DFT results

HSE06@PBE run on Cd2SeTe [R3m, No. 160], neutral Te-on-Cd antisite (TeCd) (next to 3 Se and 1 Te), 28-atom simulation cell finished: calculated largest E_g near the Fermi energy = 1.319 eV, calculated E_LUMO − E_HOMO = 1.319 eV
GGA-PBEsol run on Ga3PAs2 [Imm2, No. 44], (010)-oriented surface, t_film = 17.8 Å finished: calculated smallest valence-to-conduction band gap at the same k-point = 1.126 eV
DFT-LDA run on Ni2Al5 [P63/mmc] finished: density of electronic states g(E) within roughly 0.4 eV on either side of the Fermi level = 0.348 states/eV per atom
GGA-PBEsol run on Y8BiSb3S6 [P-6m2, No. 187] finished: E_form = -1.5 eV atom⁻¹
GGA-PBE run on ZrVP [Pnma, No. 62] finished: density of electronic states g(E) within roughly 0.4 eV on either side of the Fermi level = 0.500 states/eV per atom
GGA-PBEsol run on ZrSnTe [P4/nmm], (100) surface, 4.1 Å film (remark: doubtful: it includes the strain energy of another functional's geometry) finished: specific surface energy = 0.8 J/m²
GGA-PBEsol run on Au3MgZn2 [P-3m1, No. 164] finished: v_L (polycrystal) = 3.514 km/s, transverse wave speed c_T in a polycrystalline solid = 1.563 km/s, θ_D from the mean sound velocity = 208.5 K
GGA-PBEsol run on CsPbBr3 [I4/mcm, No. 140], (100)-oriented surface, t_film = 16.2 Å finished: calculated band gap = 2.1 eV
DFT-LDA run on ScInSiGeO7 [P1, No. 1], neutral O self-interstitial (O_i), 33-atom supercell, referenced to the pure elements (remark: doubtful: it includes the strain energy of another functional's geometry) finished: defect formation enthalpy ΔH_f = 0.6 eV
PBE+D3(BJ) run on TiMoS3Se [P3m1, No. 156], Cl on the S site (ClS) (site 3 of 3), 1/12 substitution (remark: doubtful) finished: density of electronic states g(E) within roughly 0.4 eV on either side of the Fermi level = 0.340 states/eV per atom
GGA-PBEsol run on AuInSb [Amm2, No. 38] finished: E_form = -0.1 eV atom⁻¹
GGA-PBEsol run on Ti2Co4AgAl [Cmmm, No. 65] finished: unit-cell edge length a = 6.058 Å, b-axis lattice constant = 11.26 Å, lattice parameter c = 2.895 Å, density = 7.841 g/cm^3, mean nearest-neighbor separation = 2.479 Å, minimum nearest-neighbour distance = 2.452 Å
r²SCAN run on CaIn2 [P63/mmc], (11-20) surface, 4.9 Å film finished: WF = 3.7 eV
GGA-PBEsol run on wurtzite ZnO [P6_3mc, No. 186] finished: unit-cell edge length a = 3.238 Å, lattice parameter c = 5.226 Å, density = 5.698 g/cm^3, mean nearest-neighbor separation = 1.973 Å, minimum nearest-neighbour distance = 1.973 Å [experiment: a = 3.249, c = 5.204 Å (wurtzite), density = 5.606 g/cm³ (zincite)]
AM05 run on SiSe2 [I-42d, No. 122], (110)-oriented surface, t_film = 8.0 Å finished: electron affinity (EA) = 4.3 eV
GGA-PBEsol run on zinc-blende GaP [F-43m], neutral P vacancy, 32-atom cell, P-rich finished: defect formation enthalpy ΔH_f = 3.6 eV
r²SCAN run on Ti2SiGe [Pmmm], neutral Ge vacancy, 32-atom cell finished: density of electronic states g(E) within roughly 0.4 eV on either side of the Fermi level = 0.654 states/eV per atom
rev-vdW-DF2 run on Ge2SSe [Pmn2_1, No. 31], Al on the Ge site (AlGe) (next to 3 S), 1/16 substitution finished: unit-cell edge length a = 3.778 Å, b-axis lattice constant = 10.78 Å, lattice parameter c = 4.374 Å, doped-site bond distance d_avg, averaged over the 3 nearest neighbours = 2.300 Å, relative change in volume per atom = -0.284 %
r²SCAN+D4 run on rock-salt NaF [Fm-3m, No. 225] finished: static relative permittivity = 5 [experiment: static permittivity = 5.05 (tabulated)]
vdW-DF-cx run on Hf2ZrSe4Te2 [C2/m, No. 12], freestanding sheet, N = 2 layers (remark: doubtful) finished: density of electronic states g(E) within roughly 0.2 eV on either side of the Fermi level = 0.140 states/eV per atom
PET-OMat-S+D3(BJ) (machine-learned potential) run on Ba2S3 [I4_1md, No. 109] finished: cell volume per atom = 29 Å³/atom
GGA-PBE run on CdZn6O7 [C2/m, No. 12], neutral vacancy on the O sublattice (VO) (site 2 of 4), 42-atom simulation cell finished: calculated largest E_g near the Fermi energy = 0.857 eV, calculated E_LUMO − E_HOMO = 0.857 eV
rev-vdW-DF2 run on TaWTe4 [P-6m2, No. 187], neutral Ta-on-W antisite (TaW), 24-atom simulation cell (remark: doubtful) finished: density of electronic states g(E) within roughly 0.4 eV on either side of the Fermi level = 0.596 states/eV per atom
GGA-PBE run on NiHfO3 [R-3, No. 148], neutral vacancy on the Ni sublattice (VNi), 40-atom supercell, referenced to the pure elements finished: defect formation enthalpy ΔH_f = 2.0 eV